[PBE] Ag2ZnSiSe4 in I-4, -1% uniaxial strain along [100]: volume = 24.8 Å³ per atom
[HSE03] ordered In0.5Ga0.5S, isolated sheet: calculated band gap = 3.01 eV
[PBEsol] TiWSi in P-62m: density = 9.731 g/cm³, mean distance to the nearest neighbour = 2.543 Å, lattice constant a = 6.878 Å, lattice constant c = 3.246 Å, mean distance from the W site to its 12 nearest neighbours = 2.799 Å
[PET-OMat-S (machine-learned potential)] Ta8Nb2C5 in C2/m: shear modulus (Hill average) = 109.3 GPa, Young's modulus (Hill average) = 282.6 GPa
[AM05] Ni in Im-3m: volume = 10.4 Å³ per atom [measured: Ni (Fm-3m): volume = 10.94 Å³/atom (diffraction)]
[PET-OMat-S (machine-learned potential)] TaFe2B4 in Immm: bulk modulus = 262 GPa
[PBEsol] ordered Sn0.5Si0.5O2 in C2221, No. 20, +2% biaxial strain in the (001) plane: lattice constant a = 7.330 Å, lattice constant b = 7.356 Å, lattice constant c = 7.424 Å, density = 3.497 g/cm³, mean distance to the nearest neighbour = 1.692 Å, shortest distance from O to its first shell of neighbours = 1.643 Å
[PET-OMAD-S (machine-learned potential)] Zn3Ag3Ge2 in Pmm2, No. 25, +1.6% biaxial strain in the (001) plane: energy relative to the unstrained cell = 2.280 meV/atom, mean in-plane stress, positive in tension = 1.404 GPa